Re2O7 (P2_12_12_1, no. 19) by r2SCANh → formation energy -1.58 eV/atom [observed: formation enthalpy -1.438 eV/atom (298 K)]
BaYb2CuO5 (Pnma, no. 62) by BLYP → formation energy -2.45 eV/atom
seligmannite (PbCuAsS3) by PBE0 → formation energy -0.39 eV/atom
olivine Co2SiO4 by revPBE → formation energy -1.39 eV/atom [observed: formation enthalpy -353 kcal/mol (single crystal, 298 K)]
V2CAs MAX phase by vdW-DF3-opt2 → formation energy -0.60 eV/atom
GdCd4O(BO3)3 (Cm) by vdW-DF-cx → formation energy -2.08 eV/atom
CeWO4Cl (Pc, no. 7) by B3LYP → formation energy -2.88 eV/atom
RhAs3 (Im-3, no. 204) by SCAN → formation energy -0.53 eV/atom
antifluorite Na2S (Fm-3m) by RPBE → formation energy -1.05 eV/atom [observed: formation enthalpy -365 kJ/mol (298 K, thermochemical tables)]
C15 YFe2 (Fd-3m) by r2SCANh → formation energy 0.10 eV/atom
Ti5Ge3 (P6_3/mcm, no. 193) by BEEF-vdW, with its ensemble's spread → formation energy -0.66 eV/atom [observed: formation enthalpy -558.4 kJ/mol (powder, 298 K, Knudsen effusion mass spectrometry)]
BaMnO3 (P6_3mc, no. 186) by BEEF-vdW → formation energy -2.37 eV/atom
RbCu2VS4 (Ama2) by LDA → formation energy -0.88 eV/atom
gurimite (Ba3V2O8) by revPBE → formation energy -2.76 eV/atom
witherite (BaCO3) (Pnma) by PBE → formation energy -2.29 eV/atom [observed: formation enthalpy -1213 kJ/mol, or -2.5144 eV/atom (witherite, 298 K)]
tetragonal Heusler Rh2FeSn by PBE → formation energy -0.28 eV/atom
B2 LuPd by PBEsol → formation energy -0.90 eV/atom
α-MnS (Fm-3m) by r2SCAN → formation energy -1.08 eV/atom [observed: formation enthalpy -205 kJ/mol (α (alabandite), 298.15 K)]
cubic ZrW2O8 (P2_13, no. 198) by vdW-DF-cx → formation energy -2.50 eV/atom
chalcopyrite AgGaTe2 by HSE06+D3 → formation energy -0.31 eV/atom [observed: formation enthalpy -140.2 kJ/mol]
GdPt (Pnma, no. 62) by HSE06, corrected for spin-orbit coupling → formation energy -1.24 eV/atom [observed: formation enthalpy -218.6 kJ/mol (powder, direct synthesis calorimetry)]
D022 NbAl3 (I4/mmm, no. 139) by vdW-DF2 → formation energy -0.42 eV/atom
CuP2 (P2_1/c, no. 14) by r2SCAN → formation energy -0.17 eV/atom [observed: formation enthalpy -121 kJ/mol (298 K)]
Zn2MoO4(SeO3) (P2_1, no. 4) by r2SCAN+D3 (remark: D3 may have made this false) → formation energy -1.63 eV/atom
sphene (CaTiSiO5) (C2/c, no. 15) by MS2 → formation energy -3.15 eV/atom [observed: CaTiSiO5 (titanite, P21/c): formation enthalpy -2598 kJ/mol]
YCd4O(BO3)3 (Cm, no. 8) by vdW-DF2 → formation energy -2.26 eV/atom
cubic TlMnCl3 by revTPSS → formation energy -1.08 eV/atom
NiNb2O6 (Pbcn) by LAK → formation energy -2.68 eV/atom
ReCl3 (R-3m, no. 166) by PET-MAD (a learned potential that was trained on r2SCAN), at its own relaxed structure and not DFT's → formation energy -0.86 eV/atom [observed: formation enthalpy -264 kJ/mol (298 K)]
ReSi (P2_13, no. 198) by BEEF-vdW → formation energy -0.27 eV/atom [observed: formation enthalpy -52.7 kJ/mol (cubic, 298 K, uncertainty 20.9 kJ/mol)]
BaAl4Se7 (Pc) by PBE → formation energy -1.10 eV/atom
Pb5S2I6 (C2/m) by HSEsol → formation energy -0.66 eV/atom